DFT results

Task: estimate the GGA-PBEsol result for beta-Ga2O3 [C2/m] (-3% biaxial strain in the (001) plane).
Answer: average volume per atom 10 Å^3/atom
When unstrained Ga2O3 (C2/m) is measured, the volume is 10.44 Å³/atom (273 K, diffraction).

Q: What does PET-OMat-S (machine-learned potential) give for TiTa2W3 [P-3m1, no. 164]?
A: The softest optical mode frequency at q = 0 (negative if unstable) is 116.4 1/cm.

Task: estimate the TASK result for Pb2SnZnSe4 [Pm, no. 6].
Answer: effective mass of electrons 0.54 m₀

Q: What does GGA-PBEsol give for ordered AgIn0.5Ga0.5SeTe [C2, no. 5] (remark: doubtful: the gap is so narrow that the bands may be crossed or inverted)?
A: The theoretical E_g^dir is 0.138 eV.

Q: What does GGA-PBEsol give for Rb2CdF4 [I4/mmm, no. 139] (+1.6% biaxial (001) strain at constant perpendicular cell length) (remark: without LO-TO splitting)?
A: The highest Γ-point phonon frequency is 367 1/cm.

Q: What does r2SCAN meta-GGA give for Ti4InGeC2 [P-6m2, no. 187]?
A: The average volume per atom is 14 Å^3/atom.

Task: estimate the HSE06 hybrid DFT result for In2Al2PSb3 [R3m].
Answer: softest optical mode frequency at q = 0 (negative if unstable) 31.74 1/cm

Task: estimate the HSE06 hybrid DFT result for ordered Cd0.5Zn0.5Se0.5Te0.5 [I212121, no. 24].
Answer: theoretical E_g^dir 1.563 eV

Task: estimate the GGA-PBEsol result for PdNi2AgIn2 [Cmmm, no. 65].
Answer: formation energy from the elements 0.0 eV/atom

Q: What does GGA-PBEsol give for SrBe2As2 [I4/mmm]?
A: The softest optical mode frequency at q = 0 (negative if unstable) is 91.91 1/cm.

Q: What does r2SCAN meta-GGA give for PoSe2 [C2/m]?
A: The theoretical band-gap energy is 0.8 eV.

Q: What does MACE-MPA-0 (machine-learned potential) give for Ta4Pd3Pt3 [Cmmm]?
A: The G_Hill is 68.43 GPa, the Young's modulus E in the Hill approximation is 185.3 GPa, the largest normal-mode wavenumber at the simulation cell's Brillouin-zone center is 173.4 1/cm, the Ta2Pd3–Ta2Pt3 mixing energy (I4/mmm endmembers as reference) is -13.28 meV/atom, the isotropic Poisson ratio (VRH) is 0.354 and the longitudinal wave speed c_L in a polycrystal is 4.274 km s⁻¹.

Q: What does HSE06 hybrid DFT give for Pt8SnGe [C2/m]?
A: The density of states within about 0.2 eV of the Fermi energy is 0.371 states/eV per atom.

Q: What does GGA-PBEsol give for AgCdICl2 [Cm]?
A: The average distance between Cl and its 3 nearest neighbours is 2.642 Å and the average distance between I and its 3 nearest neighbours is 2.844 Å.

Q: What does r2SCAN meta-GGA give for CuAl2-type Zr2Ni?
A: The length of lattice vector a is 6.471 Å, the c-axis lattice parameter is 5.245 Å, the crystal density is 7.294 g/cm^3, the average nearest-neighbor distance is 2.708 Å and the average distance between Ni and its 10 nearest neighbours is 2.726 Å.
Experiment gives it a = 6.425, c = 5.299 Å (tetragonal, X-ray diffraction) and a density of 7.234 g/cm³ (single crystal, 293 K).

Q: What does HSE06 hybrid DFT give for ordered Ga0.25Al0.75N [Amm2, no. 38] (-0.5% (001) biaxial strain)?
A: The theoretical band-gap energy is 4.4 eV.
Experimentally, Ga0.25Al0.75N (alloy, wurtzite, P63mc) has a band gap of 5.25 eV (film, 300 K, deep-UV photoluminescence).

Q: What does r2SCAN+rVV10 give for Zr3S4Te2 [P-3m1, no. 164] (-0.5% (0001) biaxial strain)?
A: The softest optical mode frequency at q = 0 (negative if unstable) is 19.48 1/cm.

Q: What does HSE06 hybrid DFT give for Mo3Pt [P2/m, no. 10]?
A: The theoretical band-gap energy is 0.0 eV.
Measurements on Mo3Pt (phase not stated) find a band gap of 0 eV (a metal, no gap).

Task: estimate the PET-OMat-S (machine-learned potential) result for CuAgCdGeS2Te2 [C2, no. 5] (keeping the CuAgCdSiS2Te2 lattice).
Answer: softest optical mode frequency at q = 0 (negative if unstable) 20.41 1/cm

Task: estimate the TASK result for Na2TaSBr5 [I4mm] (remark: doubtful).
Answer: m_h* (harmonic average over directions) 1.620 m₀

Q: What does MS0 give for FrBa2F5 [I4/mmm, no. 139]?
A: The average volume per atom is 23 Å^3/atom.

Q: What does optPBE-vdW give for Sc3In2GaN6 [P3m1, no. 156] (shear strain of +3.38% between the [1-100] and [0001] directions)?
A: The theoretical band-gap energy is 1.2 eV.

Q: What does r2SCAN meta-GGA give for ScGe2 [Cmcm, no. 63] (ε_[001] = +1.2%, uniaxial)?
A: The maximum first-shell bond length around germanium is 3.063 Å and the mean strain normal to the load axis is -0.335 %.

Task: estimate the SevenNet-l3i5 (machine-learned potential) result for ordered CaCu2Te1.5Se0.5 [Cm, no. 8] (6 GPa) (remark: without LO-TO splitting).
Answer: highest Γ-point phonon frequency 217 1/cm